When a N-on-S substitution (NS) (6-fold site) in CsFeS2 (Imm2) (substituted fraction x = 1/16) is calculated with vdW-DF-C09, the net magnetic moment of the simulation cell (spin only) is 1 μB and the maximum spin magnetic moment on a single atom is 2.982 μB.
We ran r2SCAN on a two-dimensional crystal of 2H-WSSe (thickness of 3 layers) (remark: doubtful) and found that its EA is 3.43 eV.
When the (110) facet of Ca3CdO4 (P4/mmm) (slab thickness = 4.8 Å) is calculated with r2SCAN (remark: doubtful: it includes the strain energy of another functional's geometry), the γ_surf is 0.74 J/m².
We ran PET-MAD-S 1.6 (machine-learned potential) on a Sc-on-Mg substitution (ScMg) in C15 MgZn2 (Fd-3m) (substituted fraction x = 1/8) and found that its substitution energy E_sub is -0.84 eV.
When a (001) film of ScN (about 11 Å thick, with In for the outermost Sc) is calculated with LDA, the valence band maximum below the vacuum level is 4.47 eV.
We ran HSE06 on a neutral W antisite on the Mo site (WMo) in ordered W0.5Mo0.5SeTe (P-6m2) (cell size N_atoms = 24) (remark: doubtful: the step to a band edge, which was taken from another method's bands, may not hold here) and found that its theoretical largest spacing between adjacent energy levels near the Fermi level is 1.002 eV and its theoretical occupied-unoccupied gap is 1.002 eV.
We ran PBE+D3(BJ) on SbGaSe2Te (R3m) and found that its formation energy from the elements is -0.29 eV/atom.
When ordered GaP0.4As0.6 (Imm2) is calculated with r2SCAN, the a is 3.945 angstrom, the b lattice parameter is 19.73 angstrom, the lattice parameter c is 5.574 angstrom, the ρ is 4.863 g/cm^3, the average nearest-neighbor distance is 2.394 angstrom and the minimum distance between any two atoms is 2.365 angstrom.
When the (010) facet of HfTa3 (Cmmm) (slab thickness = 4.7 Å) is calculated with PET-OMAD-S (machine-learned potential), the γ_surf is 2.20 J/m².
When a Ti-on-Sb substitution (TiSb) (site 2 of 3) in a sheet of ScSb3Se2Te4 (substituted fraction x = 1/6) is calculated with PBE, the a is 4.119 angstrom, the b lattice parameter is 7.403 angstrom, the separation of the outermost nuclei along the surface normal is 7.043 angstrom, the doped-site bond distance d_avg, averaged over the 6 nearest neighbours is 2.767 angstrom and the ΔA_atom/A_atom is -0.446 %.
We ran PBEsol+D3 on a neutral N-site vacancy (VN) (site 2 of 3) in AlB5N3P3 (Cm) (cell size N_atoms = 36) (remark: doubtful: the moment doesn't fit the electron count, so bands are partly filled on this k-mesh) and found that its net magnetic moment of the simulation cell (spin only) is 0.830 μB and its maximum spin magnetic moment on a single atom is 0.144 μB.
We ran LDA on PdZn (R-3m) and found that its mean atomic volume is 13.7 Å3/atom. Experiment gives PdZn (P4/mmm) a volume of 14.06 Å³/atom (diffraction).